Computed values

formula & space group & expt. & functional & remark & result \\
\hline
BeZnSi$_{2}$P$_{4}$ & I-42m & - & HSE06 & - & calculated least direct gap 1.54 eV; density 2.99 g/cm³; energy above competing phases 32 meV/atom \\
anorthite (CaAl2Si2O8) & P-1 & - & HSE06 & - & calculated least direct gap 6.77 eV \\
ScV$_{2}$O$_{6}$ & P1 & - & r2SCAN+U & - & calculated least direct gap 0.99 eV \\
Ga$_{2}$AlN$_{3}$ & Imm2 & Ga2AlN3 (alloy, P63mc): band gap = 4.09 eV (film, photoluminescence peak) & HSE06 & - & calculated least direct gap 3.77 eV; calculated band gap with spin-orbit coupling 3.77 eV; density 5.23 g/cm³; energy above competing phases 15 meV/atom \\
CaTiGeO$_{5}$ & C2/c & - & HSE06 & - & calculated least direct gap 4.53 eV; calculated band gap with spin-orbit coupling 4.48 eV \\
AgO & P21/c & band gap = 1.0 eV (lower end of a quoted experimental range), density = 7.5 g/cm³ (298 K) & HSE06 & - & calculated least direct gap 1.35 eV; calculated band gap with spin-orbit coupling 1.07 eV; density 7.35 g/cm³; energy above competing phases 150 meV/atom \\
BaFe2OS2 & Pmmn & - & HSE06 & - & calculated least direct gap 2.49 eV \\
cerussite (lead carbonate) & - & band gap = 4.4 eV, density = 6.5 g/cm³ (cerussite, specific gravity) & HSE06 & - & calculated least direct gap 4.90 eV; density 6.45 g/cm³; energy above competing phases -76 meV/atom \\
AuCrSe$_{2}$ & R3m & - & HSE06 & - & calculated least direct gap 1.53 eV; calculated band gap with spin-orbit coupling 0.77 eV \\
Ag2HgSiTe4 & I-42m & - & HSE06 & - & calculated least direct gap 0.67 eV \\
Sr2SbCl & I41/amd & - & HSE06 & - & calculated least direct gap 1.51 eV \\
La$_{5}$AgSe$_{8}$ & I-4 & - & HSE06 & - & calculated least direct gap 2.33 eV \\
Sr$_{3}$AsP$_{2}$ & P-62m & - & HSE06 & - & calculated least direct gap 1.79 eV \\
ZnAlSbTe & Pmn21 & - & HSE06 & - & calculated least direct gap 2.11 eV; density 4.86 g/cm³; energy above competing phases 11 meV/atom \\
AgGaTeSe & I2$_{1}$2$_{1}$2$_{1}$ & - & HSE06 & - & calculated least direct gap 1.28 eV; calculated band gap with spin-orbit coupling 1.10 eV; density 5.71 g/cm³; energy above competing phases 14 meV/atom \\
SnP$_{2}$Se$_{6}$ & R3 & - & HSE06 & - & calculated least direct gap 1.36 eV \\
CaGa$_{2}$P$_{2}$ & P6$_{3}$/mmc & - & HSE06 & - & calculated least direct gap 1.65 eV; calculated band gap with spin-orbit coupling 0.73 eV \\
Cs$_{3}$Nd(PO$_{4}$)$_{2}$ & P2$_{1}$/m & - & HSEsol & 4f levels left out & calculated least direct gap 6.71 eV; calculated band gap with spin-orbit coupling 6.57 eV \\
Cd$_{2}$Zn$_{2}$Te$_{3}$Se & C2 & - & HSEsol & - & calculated least direct gap 1.69 eV; calculated band gap with spin-orbit coupling 1.44 eV; density 5.81 g/cm³; energy above competing phases 25 meV/atom \\
beta-germanium monotelluride & - & - & r2SCAN & - & calculated least direct gap 0.20 eV \\
zincblende beryllium sulphide & - & - & r2SCAN+rVV10 & - & calculated least direct gap 6.21 eV \\
IrSbSe$_{4}$ & C2/m & - & HSE06 & - & calculated least direct gap 1.12 eV \\
Cd$_{4}$SeS$_{3}$ & R3m & - & HSE06 & - & calculated least direct gap 1.68 eV; density 4.92 g/cm³; energy above competing phases 8 meV/atom \\
NaNbO2 & P63/mmc & - & HSE06 & - & calculated least direct gap 2.41 eV \\